{"formula": "hexagonal Ti2PtLiIn2", "sg": "P-6m2", "xc": "DFT-r2SCAN", "V/N [Å³/atom]": 17}
{"formula": "tetragonal NaCuC2", "sg": "P4/mmm", "case": "+1% biaxial strain parallel to (110)", "xc": "vdW-DF-cx", "V/N [Å³/atom]": 17}
{"formula": "monoclinic In2AlSbAs2", "sg": "Cm", "xc": "M06-SX", "electron effective mass m* [m_e]": 0.06}
{"formula": "Y2Pt3NiAl2", "sg": "P3m1", "xc": "N12-SX", "computed bandgap energy [eV]": 0.0}
{"formula": "hexagonal HfZr2VN4", "sg": "P-6m2", "xc": "DFT-r2SCAN", "V/N [Å³/atom]": 11}
{"formula": "orthorhombic Ta2NbAsP2", "sg": "Amm2", "case": "uniaxially strained by -1% along [001]", "xc": "DFT-r2SCAN", "longest P bond length in the first coordination shell [Å]": 2.547, "avg. transverse strain ε_T [%]": 0.265}
{"formula": "tetragonal Sc2InGa2N5", "sg": "I4mm", "xc": "DFT-HSE06", "density [g/cm3]": 6.315, "nearest-neighbor distance averaged over all atoms [Å]": 2.141, "lattice constant a [Å]": 3.147, "lattice constant c [Å]": 22.00, "mean Ga-site bond distance (CN = 6) [Å]": 2.197}
{"formula": "BaCaLa2Au", "sg": "P4/mmm", "xc": "DFT-r2SCAN", "density of states within about 0.2 eV of the Fermi energy [states/eV per atom]": 1.246, "direction-averaged Drude plasma frequency [eV]": 2.638, "ab-plane unscreened plasma frequency [eV]": 2.645, "intraband plasma frequency ω_p (E ∥ c) [eV]": 2.625, "mean ρ_0 × λ over crystal directions [10⁻¹⁶ Ω m²]": 22.45, "in-plane ρλ product [10⁻¹⁶ Ω m²]": 22.54}
{"formula": "Ca2SiGeO6", "sg": "Fm-3m", "xc": "AM05", "isotropic aggregate V_S [km/s]": 5.493, "Debye temperature derived from elastic moduli [K]": 844.5}
{"formula": "Ba4In5GaSi2", "sg": "Imm2", "xc": "PET-OMat-S (machine-learned potential)", "remark": "doubtful: the cell and its end members may not have kept one structure", "mixing energy relative to Ba2Ga3Si and Ba2In3Si in the P-6m2 structure [meV per atom]": 3.856}
{"formula": "KTlInTaSe4", "sg": "I222", "xc": "DFT (LDA)", "mixing energy relative to KTl2TaSe4 and KIn2TaSe4 in the I-42m structure [meV per atom]": -1.498}
{"formula": "MgCdInBi", "sg": "Pmmm", "case": "-0.8% uniaxial strain along [001]", "xc": "DFT-PBEsol", "remark": "without LO-TO splitting", "top zone-centre optical mode [cm⁻¹]": 176}
{"formula": "tetragonal Au4TeSe5", "sg": "I4/m", "xc": "DFT-PBEsol", "V/N [Å³/atom]": 21}
{"formula": "orthorhombic Cs2GeP2", "sg": "Ibam", "case": "-2.4% biaxial strain parallel to (100)", "xc": "DFT-HSE06", "lattice constant a [Å]": 7.741, "lattice parameter b [Å]": 14.00, "lattice constant c [Å]": 6.248, "density [g/cm3]": 3.927, "nearest-neighbor distance averaged over all atoms [Å]": 2.807, "shortest center-to-vertex distance in the Ge coordination polyhedron [Å]": 2.346}
{"formula": "rhombohedral Sn3SSe5", "sg": "R3", "case": "under +2.4% shear between [1-100] and [11-20]", "xc": "GW (G0W0@HSE06)", "computed E_g^dir [eV]": 1.704, "experiment": "unstrained Sn3SSe5 (alloy, P-3m1): optical gap = 1.41 eV (300 K, piezoreflectance)"}
{"formula": "cubic MnCo2Al", "sg": "Fm-3m", "case": "+2.4% biaxial strain parallel to (111)", "xc": "CHGNet 0.3.0 (machine-learned potential)", "energy relative to the unstrained structure [meV per atom]": 11.25, "mean in-plane stress σ_∥ (positive = tensile) [GPa]": 6.441}
{"formula": "tetragonal TiCoPtAl", "sg": "I-4m2", "xc": "DFT-r2SCAN", "average band velocity magnitude at E_F [10⁵ m/s]": 2.882}
{"formula": "rhombohedral CdZn4Se4Te", "sg": "R3m", "xc": "DFT-HSE06", "computed E_g^dir [eV]": 0.670, "directionally averaged hole effective mass (harmonic mean) [m_e]": 0.329}
{"formula": "orthorhombic Tl4As3Bi", "sg": "Amm2", "xc": "PET-OMAD-S (machine-learned potential)", "E_form [eV atom⁻¹]": 0.2}
{"formula": "orthorhombic TiRhNiCu", "sg": "Pmmm", "case": "in the unit cell of HfRhNiCu", "xc": "DFT (LDA)", "density of states within about 0.2 eV of the Fermi energy [states/eV per atom]": 0.380, "average band velocity magnitude at E_F [10⁵ m/s]": 2.426, "highest spin moment of any atom [Bohr magnetons]": 0.000}
{"formula": "monoclinic SrAl2O4", "sg": "C2", "xc": "DFT-PBEsol", "average electronic part of the relative permittivity": 2.960, "polarization-averaged long-wavelength refractive index": 1.720, "experiment": "SrAl2O4 (P21): refractive index = 1.663 (at 589 nm, greatest principal value)"}
{"formula": "Sr2ZnCd3Ge2Si2", "sg": "C2", "xc": "r2SCAN+SOC", "V/N [Å³/atom]": 22}
{"formula": "rhombohedral Hf2Ru3Ni", "sg": "R-3m", "xc": "PET-OMat-S (machine-learned potential)", "E_form [eV atom⁻¹]": -0.4}
{"formula": "tetragonal B2PAs", "sg": "I-42d", "case": "uniaxially strained by -4.5% along [110]", "xc": "DFT-r2SCAN", "avg. transverse strain ε_T [%]": 0.513}